First-principles data

Formula; Symmetry; Case; measured; Method; Remark; Average volume per atom [Å^3/atom]
ZrO2; P42/nmc; -0.75% uniaxial strain along [110]; unstrained ZrO2 (P42/nmc): volume = 11.13 Å³/atom (diffraction); rigid-ion Morse (force field); doubtful; 11
monoclinic MgSiO3; Cm; -; MgSiO3 (Pbca): volume = 10.40 Å³/atom (diffraction); rigid-ion Morse (force field); doubtful: it relaxed to a cell whose proportions differ from the given one's by over 8%; 10